When $\mathrm{Bi_{Sb}}$ (site 2 of 2) in In$_2$PSb (#1) (1-in-9 replacement) is calculated with r2SCAN, the substitution energy is 0.41 eV.
We ran r2SCANh on chalcopyrite CuGaTe$_2$ (#122) and found that its calculated widest gap near the Fermi level is 1.335 eV and its calculated gap between filled and empty levels is 1.335 eV. Measurements on it find a band gap of 1.24 eV (at about 300 K).
When the (11$\bar{2}$0) face of MgNi$_4$P$_2$ (#166) (7.5 Å thick) is calculated with LDA (remark: doubtful: it includes the strain energy of another functional's geometry), the surface energy is 1.80 J/m².
We ran rMS-RPBEl on ScTaRuIr (#216) and found that its density of states within about 0.4 eV of the Fermi level is 0.826 states/eV per atom.